Calculated properties

Crystal; Symmetry; System; experiment; Theory; Remark; Volume [A^3/atom]
hexagonal WMoN2; P-6m2, hexagonal; biaxially strained by -2.4% in the (0001) plane; -; PET-OMat-S (machine-learned potential); -; 9.8
C15 ZrMo2; Fd-3m; +0.8% biaxial strain in the (001) plane; unstrained ZrMo2 (Fd-3m): volume = 18.20 Å³/atom (diffraction); DFT (LDA); -; 17.6
hexagonal nickel monosulfide; -; initialized in the P63/mmc phase; volume = 13.71 Å³/atom (300 K, diffraction); DFT (PBE); -; 13.4
cubic PtFe; Pm-3m, cubic; -; PtFe (P4/mmm): volume = 13.70 Å³/atom (diffraction); RPBE; not the ground state; 14.7
chromium gallium carbide MAX phase; -; under uniaxial strain of -3% in the [1-100] direction; -; DFT (PBEsol); -; 10.6
Mg6ZnS7; R-3m; -0.75% uniaxial strain along [0001]; -; MACE-MPA-0 (machine-learned potential); -; 17.5
rhombohedral Mg5Zn2O7; R-3m, rhombohedral; under uniaxial strain of +4.5% in the [11-20] direction; -; rigid-ion Morse (force field); -; 9.6
tetragonal GaAlN2; I4_1/amd, tetragonal; pressurized to 9 GPa; -; PET-OMat-S (machine-learned potential); -; 8.8
monoclinic TaVSe5; Pm, monoclinic; -; -; DFT (PBE); -; 33.8
monoclinic Al3BP4; Cm, monoclinic; -; -; DFT (PBE); -; 18.4
tetragonal Zn2SSe; P-4m2, tetragonal; pressurized to 3 GPa; -; DFT (PBE); -; 20.9
γ-gallium(II) selenide; R3m, rhombohedral; biaxially strained by -2% in the (0001) plane; unstrained GaSe (P63/mmc): volume = 24.24 Å³/atom (diffraction); PET-OMAD-S+D3(BJ) (machine-learned potential); -; 22.2
zinc-blende AlAs; F-43m; +2.4% uniaxial strain along [001]; unstrained AlAs (F-43m): volume = 22.67 Å³/atom (diffraction); DFT (PBE); -; 23.8
antifluorite lithium sulphide; -; biaxially strained by +2.4% in the (110) plane; unstrained Li2S (Fm-3m): volume = 15.62 Å³/atom (diffraction); SevenNet-l3i5 (machine-learned potential); -; 16.2
TaNbMoP3; R3; +1.6% biaxial strain in the (10-10) plane; -; SevenNet-0 (machine-learned potential); -; 15.7
Ag; Im-3m; -; Ag (Fm-3m): volume = 16.87 Å³/atom (diffraction); DFT (PBEsol); -; 16.7